Calculated properties

## GeSi2 [Imm2, No. 44]
PET-OMAD-S (machine-learned potential) results
remark: without LO-TO splitting
highest phonon wavenumber at q = 0 (without LO–TO splitting): 476 1/cm

## Sr2IrVO6 [I4/m]
PET-OMat-S (machine-learned potential) results
remark: without LO-TO splitting
highest phonon wavenumber at q = 0 (without LO–TO splitting): 636 1/cm

## ordered Sn0.25Si0.75O2 [P-4m2, No. 115]
PBEsol results
remark: without LO-TO splitting
highest phonon wavenumber at q = 0 (without LO–TO splitting): 1193 1/cm

## GeC [P3m1, No. 156], -4.5% biaxial strain in the (0001) plane, other dimensions held
PBEsol results
remark: without LO-TO splitting
highest phonon wavenumber at q = 0 (without LO–TO splitting): 839 1/cm

## ordered PbHf0.5Ti0.5O3 [Pmm2, No. 25]
PBE results
remark: without LO-TO splitting
highest phonon wavenumber at q = 0 (without LO–TO splitting): 702 1/cm

## CaF2 [Pnma]
PET-OMAD-S (machine-learned potential) results
remark: without LO-TO splitting
highest phonon wavenumber at q = 0 (without LO–TO splitting): 412 1/cm
experimental value: CaF2 (fluorite, Fm-3m): highest zone-centre phonon 323 cm⁻¹ (single crystal, 300 K, Raman spectroscopy)

## HfN (hafnium nitride) [P63/mmc, No. 194]
PBEsol results
remark: without LO-TO splitting
highest phonon wavenumber at q = 0 (without LO–TO splitting): 668 1/cm

## sphalerite ZnSe
PBE results
remark: without LO-TO splitting
highest phonon wavenumber at q = 0 (without LO–TO splitting): 196 1/cm
experimental value: highest zone-centre phonon 205 cm⁻¹ (zinc blende, powder, 300 K, Raman scattering)

## intermetallic SrHg [Pm-3m, No. 221]
LDA results
remark: without LO-TO splitting
highest phonon wavenumber at q = 0 (without LO–TO splitting): 95 1/cm

## GeHfO4 [P21/c, No. 14]
MACE-MPA-0 (machine-learned potential) results
remark: without LO-TO splitting
highest phonon wavenumber at q = 0 (without LO–TO splitting): 759 1/cm

## Sn2CSiO8 [Cmmm, No. 65]
MACE-MPA-0 (machine-learned potential) results
remark: without LO-TO splitting
highest phonon wavenumber at q = 0 (without LO–TO splitting): 2356 1/cm

## SnS2 [I-42d]
PBE results
remark: without LO-TO splitting
highest phonon wavenumber at q = 0 (without LO–TO splitting): 338 1/cm
experimental value: SnS2 (P-3m1): highest zone-centre phonon 339 cm⁻¹ (single crystal, room-temperature far-infrared reflectivity)

## ordered MoS1.5Te0.5 [P3m1, No. 156], +1.5% uniaxial strain along [0001]
PBE+D3(BJ) results
remark: without LO-TO splitting
highest phonon wavenumber at q = 0 (without LO–TO splitting): 451 1/cm

## TiO2 (titanium oxide) [P3121, No. 152], on the lattice of SnO2
PBEsol results
remark: without LO-TO splitting
highest phonon wavenumber at q = 0 (without LO–TO splitting): 935 1/cm
experimental value: unstrained TiO2 (rutile, P42/mnm): highest zone-centre phonon 826 cm⁻¹ (B2g, highest Raman-active mode)

## PbSrZr2O6 (lead strontium zirconium oxide) [Cmmm, No. 65]
PBEsol results
remark: without LO-TO splitting
highest phonon wavenumber at q = 0 (without LO–TO splitting): 757 1/cm

## CsI [Fm-3m], +3% biaxial strain in the (001) plane
PBE+D3(BJ) results
remark: without LO-TO splitting
highest phonon wavenumber at q = 0 (without LO–TO splitting): 69 1/cm
experimental value: unstrained CsI (Pm-3m): highest zone-centre phonon 63.71 cm⁻¹ (measured phonon dispersion)

## Sr2HfGeO6 [Fm-3m]
PBEsol results
remark: without LO-TO splitting
highest phonon wavenumber at q = 0 (without LO–TO splitting): 836 1/cm

## CuPt-ordered In0.5Ga0.5As [R3m, No. 160]
PET-OMat-S (machine-learned potential) results
remark: without LO-TO splitting
highest phonon wavenumber at q = 0 (without LO–TO splitting): 232 1/cm

## ordered Cd0.2Hg0.4Zn0.4Te [Imm2, No. 44], +2.25% uniaxial strain along [100]
Stillinger-Weber (force field) results
remark: without LO-TO splitting
highest phonon wavenumber at q = 0 (without LO–TO splitting): 265 1/cm

## rock-salt LaAs [Fm-3m]
CHGNet 0.3.0 (machine-learned potential) results
remark: without LO-TO splitting
highest phonon wavenumber at q = 0 (without LO–TO splitting): 64 1/cm

## ZrS2, sheet, on the lattice of TaS2
PBE results
remark: without LO-TO splitting
highest phonon wavenumber at q = 0 (without LO–TO splitting): 387 1/cm

## B2 TiRu, +1.6% biaxial strain in the (110) plane, other dimensions held
PBEsol results
remark: without LO-TO splitting
highest phonon wavenumber at q = 0 (without LO–TO splitting): 217 1/cm

## VSSe, sheet
PBE results
remark: without LO-TO splitting
highest phonon wavenumber at q = 0 (without LO–TO splitting): 405 1/cm

## KBiO3 (potassium bismuth oxide) [R-3c, No. 167]
SevenNet-l3i5 (machine-learned potential) results
remark: without LO-TO splitting
highest phonon wavenumber at q = 0 (without LO–TO splitting): 600 1/cm